Computed values

GGA-PBEsol gives Li$_{2}$SiSeO$_{6}$ in R3 a formation enthalpy of -1.82 eV per atom.

r²SCAN predicts that Rh$_{6}$Cu$_{3}$AlIn$_{2}$ in C2/m has a DOS within ~0.4 eV of E$_{F}$ of 0.885 states/eV per atom, a G$_{H}$ of 67.61 GPa, a Young's modulus (Voigt–Reuss–Hill average) of 181.7 GPa, a polycrystalline Poisson's ratio ν (Hill average) of 0.343, a polycrystalline longitudinal sound velocity of 5.207 km s⁻¹ and a polycrystalline transverse sound velocity of 2.543 km s⁻¹.

HSE predicts that ZnInGaSe3Te in P1 (P1 order with 67% unlike pairs) has a D$_{calc}$ of 5.209 g cm⁻³, an average nearest-neighbor distance of 2.485 Å, a unit-cell parameter a of 7.044 Å, a b-axis lattice constant of 8.227 Å and a lattice constant c of 10.91 Å.

GGA-PBEsol gives FeB-type TiSi in Pnma (+4.5% shear strain between [010] and [001]) a DOS within ~0.2 eV of E$_{F}$ of 0.305 states/eV per atom, a total energy per atom referenced to zero strain of 9.068 meV/atom and a shear stress σ$_{s}$ of 4.421 GPa.

r²SCAN predicts that AgPd$_{4}$Sn in F$\bar{4}$3m (at the lattice parameters of AgCu$_{4}$Sn) has a polycrystalline Poisson's ratio ν (Hill average) of 0.403, a polycrystalline longitudinal sound velocity of 5.875 km s⁻¹, a polycrystalline transverse sound velocity of 2.369 km s⁻¹ and an elastic-constant Debye temperature T$_{D}$ of 329.8 K.

HSE gives Sn$_{2}$Ge$_{5}$Se$_{3}$Te$_{4}$ in Cm a computed energy band gap of 0.17 eV.

r²SCAN gives Y4BiTe3 in Pmmm a volume of 29.9 A^3/atom.

DFT-LDA predicts that AuAsS in Pca2$_{1}$ (remark: doubtful: it includes the strain energy of another functional's geometry) has a formation enthalpy of -0.12 eV per atom.

BEEF-vdW gives H8N2ClF in F-43m (at 5 GPa) an average electron effective mass of 0.46 m₀.

MACE-MPA-0 (machine-learned potential) gives AuVF$_{6}$ in R$\bar{3}$ (+2% [0001] uniaxial strain) a total energy per atom referenced to zero strain of 0.111 meV/atom and a uniaxial normal stress (compression negative) of 0.062 GPa.

r²SCAN gives Hf$_{2}$OBr$_{5}$ in I4/mmm a D$_{calc}$ of 5.036 g cm⁻³, an average nearest-neighbor distance of 2.387 Å, a unit-cell parameter a of 7.437 Å, a lattice constant c of 9.212 Å and a mean distance between the bromine site and the 2 closest atoms of 2.658 Å.

PET-MAD-S 1.6 (machine-learned potential) predicts that CaAl$_{2}$Po$_{4}$ in I422 has a volume of 34.5 A^3/atom.

r²SCAN predicts that Ag$_{3}$SO$_{4}$F in P$\bar{4}$3m ((001) in-plane biaxial strain of -1.2%) has a direction-averaged hole mass m$_{h}$ (harmonic mean) of 1.357 m₀, a total energy per atom referenced to zero strain of 0.517 meV/atom and a ⟨σ$_{∥}$⟩ (tension positive) of -0.427 GPa.

PET-OMAD-S+D3(BJ) (machine-learned potential) predicts that double perovskite Ba$_{2}$MgWO$_{6}$ in Fm$\bar{3}$m has a bulk modulus K of 139 GPa. Experimentally, it has a bulk modulus of 137 GPa (powder, high-pressure equation of state).

SCAN+rVV10 predicts that Ca$_{2}$UCdO$_{6}$ in Fm$\bar{3}$m has a formation enthalpy of -2.73 eV per atom.

rVV10 gives C$_{32}$H$_{30}$O$_{8}$S$_{2}$ in P$\bar{1}$ (under an applied pressure of 2 GPa) a unit-cell parameter a of 4.853 Å, a b-axis lattice constant of 10.15 Å, a lattice constant c of 12.96 Å, a D$_{calc}$ of 1.629 g cm⁻³, an average nearest-neighbor distance of 1.163 Å and a distance from carbon to the closest atom in its first coordination shell of 1.085 Å. Measurements on C32H30O8S2 (P-1) find a = 5.055, b = 10.551, c = 13.479 Å (single crystal, 100 K, single-crystal X-ray diffraction, on the paper's own axes).